Computed values

As1 Co1 Fe1 in P-62m by rSCAN => near-Fermi-level density of states (DOS, window half-width ≈ 0.2 eV) 0.579 states/eV per atom, near-E_F spin polarization -28.94 %, maximum local spin moment 2.782 μB
Cl1 Ga1 S1 in Amm2, +1.5% biaxial strain parallel to (001), zero out-of-plane strain by HSE12 => computed E_g^dir 4.685 eV
β-SnS in Cmcm, biaxially strained by +2% in the (010) plane by optB88-vdW => computed E_g^dir 0.789 eV [experimental value: unstrained SnS (alpha-SnS, orthorhombic Pnma): smallest direct gap = 1.39 eV (single crystal, 27 K, spectroscopic ellipsometry)]
Ba1 Er2 Ni1 O5 in Immm by HSE06 hybrid DFT => magnetization M 0.89 Bohr magnetons per atom
Al1 Pd7 in I4/mmm, biaxially strained by +0.8% in the (001) plane by DFT (PBEsol) => near-Fermi-level density of states (DOS, window half-width ≈ 0.2 eV) 1.138 states/eV per atom, average in-plane stress (σ_xx + σ_yy)/2 (tensile > 0) 1.241 GPa
InAl4N2P3 in R3m by optPBE-vdW => cell volume per atom 17.7 Å³/atom
O7 Si2 Ti2 in C2/m, uniaxially strained by +2.25% along [010], zero transverse strain by r2SCAN meta-GGA (remark: doubtful: it relaxed to a cell whose proportions differ from the given one's by over 8%) => maximum local spin moment 0.909 μB, energy difference ΔE with respect to the unstrained lattice 3.377 meV per atom, axial stress under uniaxial loading (tensile positive) 4.883 GPa
TiAu4 in I4/m, -3% uniaxial strain along [110] by HSE06 hybrid DFT => cell volume per atom 16.8 Å³/atom